DFT results

- Ti₂AgCu [P4mm]: PBE volume 16 Å³/atom
- HgZnSSe [P3m1]: PBEsol volume 24 Å³/atom
- zinc-blende cadmium telluride, -0.5% uniaxial strain along [111]: PBE volume 37 Å³/atom; vs experimental value: unstrained CdTe (F-43m): volume = 34.01 Å³/atom (diffraction)
- TiNbN₂ [P4/mmm], +1.6% biaxial strain in the (110) plane: PBEsol volume 10 Å³/atom